{"formula": "Ga2AlAs3", "sg": "Imm2", "case": "+1.5% biaxial strain in the (001) plane", "xc": "PBE+D3(BJ)", "calculated Eg (direct) [eV]": 0.735}
{"formula": "TaSnS2", "sg": "P63/mmc", "xc": "WC", "DOS within ~0.2 eV of EF [states/eV per atom]": 0.292}
{"formula": "δ-MoN", "sg": "P63mc", "case": "-1% biaxial strain in the (0001) plane", "xc": "PET-OMat-S (machine-learned potential)", "volume per atom [A^3/atom]": 10.0, "measured": "unstrained MoN (P63mc): volume 10.01 Å³/atom (diffraction)"}
{"formula": "O6Sc2SrTi", "sg": "R32, rhombohedral", "xc": "GGA-PBEsol", "remark": "doubtful", "hole conductivity effective mass (directional harmonic mean) [m₀]": 1.554}
{"formula": "zincblende magnesium sulfide", "xc": "PBE+D3(BJ)", "volume per atom [A^3/atom]": 22.2, "measured": "MgS (Fm-3m): volume 17.61 Å³/atom (diffraction)"}
{"formula": "InGaP2", "sg": "P3m1", "xc": "B3PW91", "calculated VBM–CBM gap [eV]": 1.58, "measured": "InGaP2 (phase not stated): band gap 1.83 eV (p-type)"}
{"formula": "AsCu3P", "sg": "P-6m2, hexagonal", "xc": "PET-OMAD-S (machine-learned potential)", "volume per atom [A^3/atom]": 16.7}
{"formula": "SiSn", "sg": "P63/mmc, hexagonal", "xc": "GGA-PBEsol", "ΔEf [eV per atom]": 0.32}
{"formula": "zircon-type yttrium phosphate", "xc": "LAK", "calculated VBM–CBM gap [eV]": 6.77, "measured": "band gap 8.1 eV"}
{"formula": "strontium titanate", "sg": "R3m, rhombohedral", "xc": "GGA-PBE", "remark": "without LO-TO splitting", "ω_max(Γ) [cm^-1]": 546, "measured": "SrTiO3 (cubic perovskite, Pm-3m): highest zone-centre phonon 544 cm⁻¹ (single crystal, 300 K, infrared ellipsometry)"}
{"formula": "C6Si5Sn", "sg": "R3, rhombohedral", "case": "+1.6% biaxial strain in the (0001) plane", "xc": "PBE+D3(BJ)", "calculated VBM–CBM gap [eV]": 2.67}
{"formula": "cesium hexafluorosilicate", "sg": "Fm-3m, cubic", "xc": "LAK", "calculated VBM–CBM gap [eV]": 7.56}
{"formula": "indium phosphide", "sg": "P-6m2, hexagonal", "xc": "PET-OMAD-S (machine-learned potential)", "ΔEf [eV per atom]": 0.14, "measured": "InP (F-43m): formation enthalpy -88.7 kJ/mol, or -0.46 eV/atom (298 K)"}
{"formula": "AlGaN2", "sg": "P3m1", "xc": "HSE06@PBE", "calculated VBM–CBM gap [eV]": 4.23}
{"formula": "AsCd2MgP", "sg": "P3m1, trigonal", "xc": "GGA-PBE", "calculated Eg (direct) [eV]": 0.246}
{"formula": "PbSeO3", "case": "sheet", "xc": "GGA-PBE", "IP [eV]": 6.28}
{"formula": "digallium pentatelluride", "sg": "I4/m, tetragonal", "xc": "rev-vdW-DF2", "volume per atom [A^3/atom]": 32.3}
{"formula": "GaI6InLi2", "sg": "Fm-3m, cubic", "xc": "GGA-PBE", "ΔEf [eV per atom]": -0.59}
{"formula": "Fe2Ni3Pt3", "sg": "P4mm, tetragonal", "xc": "GGA-PBE", "magnetic moment per atom [Bohr magnetons per atom]": 1.16}
{"formula": "AlB2N3", "sg": "I-4m2, tetragonal", "xc": "MACE-MPA-0 (machine-learned potential)", "stiffness matrix element C44 [GPa]": 205.8}
{"formula": "TaGe2", "sg": "P6222", "case": "+2.25% biaxial strain in the (0001) plane", "xc": "GGA-PBE", "calculated VBM–CBM gap [eV]": 0.00, "measured": "unstrained TaGe2 (C40, P6222): band gap 0 eV (a metal, no gap)"}
{"formula": "BaSrZr2O6", "sg": "Amm2", "case": "+4.5% shear strain between [010] and [001]", "xc": "GGA-PBEsol", "strain energy [meV per atom]": 6.327, "stress in shear [GPa]": 3.229}
{"formula": "In4S2SeTe", "case": "free-standing 2D crystal", "xc": "GGA-PBEsol", "remark": "doubtful", "electron affinity [eV]": 4.46}
{"formula": "InPS4", "sg": "I-4", "case": "at 1 GPa", "xc": "PBEsol+D3(BJ)", "calculated VBM–CBM gap [eV]": 2.27, "measured": "InPS4 (I-4) at ambient pressure: band gap 3.44 eV"}
{"formula": "copper peroxide", "sg": "Cmcm, orthorhombic", "xc": "GGA-PBE", "volume per atom [A^3/atom]": 9.7, "measured": "CuO2 (Fmmm): volume 18.93 Å³/atom (diffraction)"}
{"formula": "Mo2S7SeW2", "sg": "P3m1, trigonal", "case": "-1% biaxial strain in the (0001) plane", "xc": "PBE+D3(BJ)", "strain component in the direction normal to (0001) [%]": 0.349}
{"formula": "mercury thiogallate", "sg": "P-42m, tetragonal", "xc": "r²SCAN", "volume per atom [A^3/atom]": 22.9, "measured": "HgGa2S4 (I-4): volume 22.21 Å³/atom (diffraction)"}
{"formula": "F3Mo2P3", "sg": "Cmmm, orthorhombic", "case": "at 1.5 GPa", "xc": "r2SCAN+SOC", "DOS within ~0.2 eV of EF [states/eV per atom]": 0.385}
{"formula": "Cl6NbTi", "sg": "Fm-3m, cubic", "xc": "AM05", "DOS within ~0.2 eV of EF [states/eV per atom]": 0.636}
{"formula": "Mg2N4SiSn", "sg": "I-4, tetragonal", "xc": "r²SCAN", "min. optical phonon freq. at Γ (imag. as negative) [cm^-1]": 235.5, "⟨ε∞⟩": 4.807, "isotropically averaged refractive index n(λ → ∞)": 2.193, "extraordinary minus ordinary refractive index": 0.083}
{"formula": "CoIrNiSi6", "sg": "P3m1", "xc": "r²SCAN", "volume per atom [A^3/atom]": 13.5}
{"formula": "AlGa2In3P6", "sg": "P31m, trigonal", "case": "+1% biaxial strain in the (0001) plane", "xc": "GFN1-xTB (tight binding)", "strain energy [meV per atom]": 2.038, "mean in-plane normal stress in the tension-positive convention [GPa]": 1.353}